{"compound": "Al3GaN4", "space_group": "P-43m", "experiment": "Al0.75Ga0.25N (alloy, wurtzite, P63mc): band gap = 5.25 eV (film, 300 K, deep-UV photoluminescence)", "method": "DD-RSH-CAM", "theoretical band-gap energy [eV]": 5.40}
{"compound": "trigonal As2BaCu2Sr", "space_group": "P-3m1, trigonal", "method": "r²SCAN", "bulk modulus [GPa]": 61}
{"compound": "monoclinic Cs2KLa3Se5Te", "space_group": "Cm, monoclinic", "method": "PBEsol", "speed of sound (shear waves, polycrystal) [km/s]": 1.891, "ΘD (elastic) [K]": 191.4}
{"compound": "RbNbS3", "space_group": "Cmc21", "method": "BLYP", "remark": "doubtful: the gap is so narrow that the bands may be crossed or inverted", "theoretical minimum vertical band gap [eV]": 0.126}
{"compound": "4H-ZnS", "space_group": "P63mc", "experiment": "band gap = 3.85 eV (4H)", "method": "GW (G0W0@HSE06)", "theoretical minimum vertical band gap [eV]": 3.938}
{"compound": "monoclinic F8MgY2", "space_group": "C2/m, monoclinic", "system": "+3% uniaxial strain along [010]", "method": "HSE06", "theoretical band-gap energy [eV]": 9.49}
{"compound": "orthorhombic AlCo3Nb2", "space_group": "Cmmm, orthorhombic", "method": "r²SCAN", "remark": "without LO-TO splitting", "ω_max(Γ) [cm^-1]": 398}
{"compound": "antiperovskite InNSc3", "method": "AM05", "DOS near EF (about ±0.2 eV) [states/eV per atom]": 0.464}
{"compound": "MgAl2Si2", "space_group": "P-3m1", "method": "PBEsol", "bulk modulus [GPa]": 68}
{"compound": "cubic AlOY3", "space_group": "Pm-3m, cubic", "method": "LDA", "DOS near EF (about ±0.4 eV) [states/eV per atom]": 0.593}
{"compound": "hexagonal AlHfTi6", "space_group": "P-6m2, hexagonal", "system": "+1% biaxial strain in the (0001) plane, other dimensions held", "method": "PBEsol", "DOS near EF (about ±0.2 eV) [states/eV per atom]": 0.923, "strain-induced change in total energy [meV per atom]": 2.924, "average in-plane stress (tensile positive) [GPa]": 2.565}
{"compound": "tetragonal CuNiSi2Zr", "space_group": "I-4m2, tetragonal", "method": "HSE06", "remark": "without LO-TO splitting", "ω_max(Γ) [cm^-1]": 509}
{"compound": "KPbSeI", "space_group": "R3m", "method": "r²SCAN", "atomic volume [Å³ per atom]": 36.1}
{"compound": "monoclinic MgSSeTe2Zn3", "space_group": "Pm, monoclinic", "method": "PBEsol", "remark": "doubtful: the gap is so narrow that the bands may be inverted", "directionally averaged hole effective mass (harmonic mean) [m_0]": 0.219}
{"compound": "tetragonal KO2RbZn", "space_group": "I4mm, tetragonal", "method": "r²SCAN", "atomic volume [Å³ per atom]": 21.6}
{"compound": "AlCl2I", "space_group": "C2/m", "system": "on the lattice of GaCl2I", "method": "r2SCAN+D3(BJ)", "theoretical band-gap energy [eV]": 4.39}
{"compound": "tetragonal BLiS4Si", "space_group": "I-4, tetragonal", "method": "DD-RSH-CAM", "theoretical band-gap energy [eV]": 4.60}
{"compound": "tetragonal AsB2In2P3", "space_group": "P-4m2, tetragonal", "method": "TPSS", "remark": "doubtful: it includes the strain energy of another functional's geometry", "E_f [eV/atom]": 0.12}
{"compound": "tetragonal Au3Co", "space_group": "P4/mmm, tetragonal", "method": "WC", "remark": "not the ground state", "DOS near EF (about ±0.2 eV) [states/eV per atom]": 1.012, "mean Fermi velocity ⟨vF⟩ [10⁵ m/s]": 3.190, "spin polarization near the Fermi level [%]": -67.25, "largest atomic spin magnetic moment [μ_B]": 1.863}
{"compound": "moganite (silicon dioxide)", "system": "+0.5% biaxial strain in the (010) plane", "experiment": "unstrained SiO2 (amorphous): static permittivity = 3.78 (298 K)", "method": "r²SCAN", "εs": 4.4}
{"compound": "trigonal MoNb2Ru9", "space_group": "P-3m1, trigonal", "method": "HSE06", "atomic volume [Å³ per atom]": 14.1}
{"compound": "rhombohedral AuBi2O6Ru", "space_group": "R3, rhombohedral", "method": "HSEsol", "net spin moment [μB per atom]": 0.30}
{"compound": "Mg3CdO4", "space_group": "P3m1", "method": "rMS-RPBEl", "electron effective mass m* [m_0]": 0.35}
{"compound": "hexagonal GaMoPd", "space_group": "P-6m2, hexagonal", "method": "SG4", "E_f [eV/atom]": -0.13}